Calculated properties

Within DFT (r2SCAN), YSeF [#186] is found to have a volume of 21 Å³ per atom. Measurements on YSeF (Pnma) find a volume of 21.28 Å³/atom (diffraction). In4GaP3As2 [R3m] was studied in N12, where its volume equals 25 Å³ per atom.